First-principles data

crystal, symmetry, system, functional, remark, result, experiment
niningerite (MgS), -, -2% (001) biaxial strain, PBEsol, without LO-TO splitting, highest-frequency Γ mode without LO–TO splitting 289 cm⁻¹, unstrained MgS (Fm-3m): highest zone-centre phonon 240 cm⁻¹ (infrared spectroscopy)
rhombohedral ScCo8Ni3Ga4, "R-3m, #166", -, PBE, -, E_form -0.17 eV atom⁻¹, -
Cs4SnPBr3, P-6m2, -, PBEsol, -, computed energy gap 0.00 eV, -
trigonal PdTe2, "P-3m1, #164", +2% strain applied along the [1-100] axis, MACE-MPA-0 (machine-learned potential), -, lowest ω_opt(Γ) (< 0 if imaginary) 59.11 cm⁻¹, -
orthorhombic ordered W0.5Mo0.5O3, "Amm2, #38", -1.5% strain applied along the [010] axis, LDA, doubtful, directionally averaged hole effective mass (harmonic mean) 1.516 m_e, -
trigonal Ce2NAs, "P3m1, #156", -, PBEsol, -, mean atomic volume 25.0 Å^3/atom, -
trigonal MgSiN2, "P3m1, #156", in the MgGeN2 lattice, MACE-MPA-0 (machine-learned potential), -, lowest ω_opt(Γ) (< 0 if imaginary) 206.3 cm⁻¹, -
Sc3GaO6, R3, +1.5% biaxial strain in the (11-20) plane, PET-MAD-S 1.6 (machine-learned potential), -, mean atomic volume 11.3 Å^3/atom, -
Ba2SrHf3O9, P4/mmm, -, MACE-MPA-0 (machine-learned potential), -, mean atomic volume 14.6 Å^3/atom, -
tetragonal MnPtPd2Ni4, "P4mm, #99", -, PBEsol, -, mean atomic volume 12.4 Å^3/atom, -
orthorhombic Pb3Zr2TiO9, "Amm2, #38", -3% (100) biaxial strain, r2SCAN, -, longest Pb–X distance (X = first-shell neighbor) 2.728 Å; lattice strain perpendicular to the (100) planes 2.458 %, -
MoSeTe, P-6m2, -, rev-vdW-DF2, doubtful: the gap is so narrow that the bands may be inverted, electron band mass 0.64 m_e, -
diamond (C), -, +2.4% (001) biaxial strain, PET-MAD-S 1.6 (machine-learned potential), -, mean atomic volume 5.9 Å^3/atom, unstrained C (Fd-3m): volume 5.67 Å³/atom (diffraction)
Sn2Ge5Si, I-42m, +2% biaxial strain in the (001) plane, PBEsol, -, total energy per atom referenced to zero strain 6.221 meV/atom; mean in-plane stress σ_∥ (positive = tensile) 1.988 GPa, -
Mn6RuPdN2, P4/mmm, -, PBE, doubtful, mean atomic volume 11.7 Å^3/atom, -
hexagonal Sc2Mn3Si, "P6_3/mmc, #194", -, PBE, -, mean atomic volume 14.1 Å^3/atom, -
L12 MgAg3, "Pm-3m, #221", -, EAM (force field), -, G_H 21.10 GPa; Young's modulus E in the Hill approximation 58.44 GPa; elastic tensor component C11 96.69 GPa; elastic tensor component C12 78.32 GPa; elastic tensor component C44 36.45 GPa; ν_H 0.385, -
monoclinic Sc2YAl2N5, "C2/m, #12", -, PET-MAD-S 1.6+D3(BJ) (machine-learned potential), -, lowest ω_opt(Γ) (< 0 if imaginary) -110.1 cm⁻¹, -
H2CdO2, P-3m1, "-2.4% biaxial strain in the (0001) plane, other dimensions held", PBE+D3(BJ), -, lowest ω_opt(Γ) (< 0 if imaginary) 250.4 cm⁻¹; average high-frequency dielectric constant 3.552; n_∞ (orientational average) 1.885; birefringence (n_e − n_o) -0.179, "unstrained H2CdO2 (P-3m1): refractive index 1.802 (at 589 nm, in the basal plane)"
rhombohedral HgB2TiO6, "R-3, #148", -, MACE-MPA-0 (machine-learned potential), -, bulk modulus K 112 GPa, -
ZrTiS2Se2, -, "2D form, ε = +2% along the shortest lattice translation, zero transverse strain", PET-OMat-S (machine-learned potential), -, "total energy per atom referenced to zero strain 2.991 meV/atom; in-plane uniaxial stress (+ tensile, − compressive) 1.253 N/m", -
Heusler MgNi2In, Fm-3m, +0.75% biaxial strain in the (001) plane, MACE-MPA-0 (machine-learned potential), -, total energy per atom referenced to zero strain 0.465 meV/atom; mean in-plane stress σ_∥ (positive = tensile) 0.680 GPa, -
hexagonal ZnLa2P2Te, "P-6m2, #187", -, PBE0@PBE, -, computed minimum direct energy gap 3.132 eV, -
tetragonal PbCaNb2O6, "P4/mmm, #123", -, r2SCAN, doubtful: it includes the strain energy of another functional's geometry, E_form -2.63 eV atom⁻¹, -